When Li2O (Fm-3m) at ambient pressure is measured, the volume is 8.26 Å³/atom (diffraction).
Q: What does PBEsol give for Li2O (Fm-3m) (at 12 GPa)?
A: The volume per atom is 7.5 Å3/atom.

Q: What does PBE+D3(BJ) give for Cs2NaAuCl6 (#139) (biaxially strained by -1.2% in the (110) plane)?
A: The volume per atom is 30.1 Å3/atom.

Task: estimate the GFN1-xTB (tight binding) result for SiSn (#15) (biaxially strained by -1% in the (001) plane).
Answer: volume per atom 26.5 Å3/atom

Q: What does PET-MAD-S 1.6 (machine-learned potential) give for IrInBi (#216)?
A: The volume per atom is 23.1 Å3/atom.